Simulation summary

WC gives Cd at the In position (site 3 of 3) in In3AlPAs3 (space group No. 156) (on 1 of 12 sublattice sites) (remark: doubtful: it includes the strain energy of another functional's geometry) a ΔE_sub of 0.74 eV. DFT-LDA predicts that the (010) face of Ta2NbCN2 (space group No. 38) (9.2 Å thick film) has a density of states N(E) averaged over approximately EF ± 0.2 eV of 0.503 states/eV per atom. As measured, In (I4/mmm) has a mean surface energy of 0.674 J/m² (high temperature, near melting point). r²SCAN+SOC predicts that the (111) face of bcc In (7.7 Å thick film) has a surface energy per unit area of 0.32 J/m^2. WC predicts that GeSi2O6 (space group No. 15) has a theoretical bandgap energy of 3.28 eV. r²SCAN+D3(BJ) predicts that In6C3TeS2 (space group No. 8) (remark: doubtful: it includes the strain energy of another functional's geometry) has a mixing energy relative to In2CTe and In2CS in the R3m structure of 8.718 meV atom⁻¹. When the (111) surface of Ta (Im-3m) is measured, the work function is 4 eV (single crystal, (111) face, linear temperature fit extrapolated to 0 K, thermionic emission). DFT (PBE) gives the (111) face of bcc Ta (5.7 Å thick film) a vacuum work function of 3.67 eV. DFT-LDA gives the (001) face of ullmannite-type PdSbTe (6.6 Å thick film) an electron affinity of 4.94 eV. r2SCAN meta-GGA gives chalcopyrite AgAlTe2 a K0 of 47 GPa. DFT (PBEsol) predicts that Sr3Cd2InAl6Sb3 (space group No. 157) (remark: doubtful: the cell and its end members may not have kept one structure) has a mixing energy relative to SrInAl2Sb and SrCdAl2Sb in the P3m1 structure of 3.956 meV atom⁻¹. optB88-vdW predicts that the (110) face of Al2Ru (space group No. 225) (8.2 Å thick film) has a vacuum work function of 4.67 eV. DFT (PBE) gives a neutral In antisite on the Ag site in AgInSe2 (space group No. 129) (relative to the pure elements, supercell of 32 atoms) (remark: doubtful: it includes the strain energy of another functional's geometry) a formation enthalpy of -0.89 eV. HSE06@PBE predicts that a sheet of WMoO6 (space group No. 26) (2 monolayers) (remark: doubtful) has an ionisation energy of 9.96 eV. When HfTiO4 (orthorhombic, Pbcn) is measured, the optical gap is 3.42 eV (nanostructure, nanocrystalline sputtered film, allowed indirect transition, optical transmission). HSE03 gives HfTiO4 (space group I-4m2) a theoretical bandgap energy of 3.38 eV. PBE+D3 gives the (110) face of Ge7Si (space group No. 12) (hydrogen-terminated film, 13.0 Å thick) an electron affinity of 3.86 eV. HSE06 hybrid DFT predicts that the (001) face of GeSiO4 (space group No. 113) (5.6 Å thick film) has an ionisation energy of 9.39 eV. DFT (PBE) predicts that La2ScTiO6 (space group No. 87) has a density of states N(E) averaged over approximately EF ± 0.4 eV of 0.349 states/eV per atom, a degree of spin polarisation around EF of 61.65 % and a largest local spin magnetic moment μ_spin of 0.455 Bohr magnetons. Experimentally, Fe (Im-3m) has a volume of 11.77 Å³/atom (300 K, diffraction). PET-OMat-S (machine-learned potential) gives Fe (space group No. 227) a volume of 12.0 A^3/atom. DFT (PBEsol) predicts that CdCrSe2 (space group No. 160) has a lattice constant a of 4.152 Å, a c lattice constant of 20.59 Å, a calculated density of 5.224 g/cm³, an average nearest-neighbor distance ⟨dNN⟩ of 2.517 Å and a minimum distance between any two atoms of 2.478 Å. DFT (PBE) predicts that Si at the N position (4-fold site) in NaGe2N3 (space group No. 36) (on 1 of 18 sublattice sites) has a lattice constant a of 10.19 Å, a unit-cell parameter b of 5.895 Å, a c lattice constant of 5.239 Å, an average distance from the dopant site to its 2 nearest neighbors of 2.291 Å and a change in average atomic volume of 4.097 %. r2SCAN meta-GGA predicts that Ga at the Al position in MgCu2-type CaAl2 (on 1 of 16 sublattice sites) has a lattice constant a of 7.977 Å, an average distance from the dopant site to its 6 nearest neighbors of 2.832 Å and a change in average atomic volume of -0.344 %. PBE+D3(BJ) gives Pb at the Ga position in InGaSe2 (space group No. 187) (on 1 of 8 sublattice sites) (remark: doubtful: the moment doesn't fit the electron count, so bands are partly filled on this k-mesh) a total magnetic moment per cell of 0.667 Bohr magnetons and a largest local spin magnetic moment μ_spin of 0.085 Bohr magnetons. DFT-LDA gives the (010) face of CdZn2SSe2 (space group No. 8) (4.1 Å thick film) an electron affinity of 3.96 eV. DFT (PBEsol) gives K2Al2ZrO6 (space group No. 166) a me* of 0.46 m_e. r²SCAN+rVV10 predicts that Cl at the S position in shandite-type Rh3Pb2S2 (on 1 of 8 sublattice sites) has a density of states N(E) averaged over approximately EF ± 0.4 eV of 0.505 states/eV per atom. DFT (PBEsol) predicts that a neutral Se vacancy in Sr3SeTe2 (space group P-6m2) (24-atom cell, from the pure elements) has a formation enthalpy of 4.57 eV. MACE-MPA-0 (machine-learned potential) gives the (001) face of SrPtIn2 (space group No. 63) (8.0 Å thick film) a surface energy per unit area of 0.72 J/m^2. DFT (PBEsol) predicts that Ag at the Cd position in CdMg3O4 (space group No. 38) (on 1 of 4 sublattice sites) has a total magnetic moment per cell of 1 Bohr magnetons and a largest local spin magnetic moment μ_spin of 0.352 Bohr magnetons. LDA+U predicts that Mg at the Li position (site 2 of 2) in Li4GeSiS6 (space group No. 8) (on 1 of 12 sublattice sites) has a total magnetic moment per cell of 0.994 Bohr magnetons and a largest local spin magnetic moment μ_spin of 0.203 Bohr magnetons. PBE+D3(BJ) gives a sheet of WMo2SnTe8 (space group No. 6) (2 monolayers) an average nearest-neighbor distance ⟨dNN⟩ of 2.778 Å, a vertical height h between the lowest and highest atoms of 25.14 Å and an average interlayer spacing of 13.87 Å. rev-vdW-DF2 gives Hf3ZrSe8 (space group No. 10) a theoretical width of the largest electronic gap close to EF of 0.279 eV and a theoretical energy of the lowest unoccupied state relative to the highest occupied state of 0.279 eV. DFT (PBE) predicts that the (010) face of In3Ga2P3As2 (space group No. 8) (4.1 Å thick film) has an ionisation energy of 5.33 eV. r²SCAN+D3(BJ) gives WPtTe4 (space group No. 11) a density of states N(E) averaged over approximately EF ± 0.4 eV of 0.351 states/eV per atom.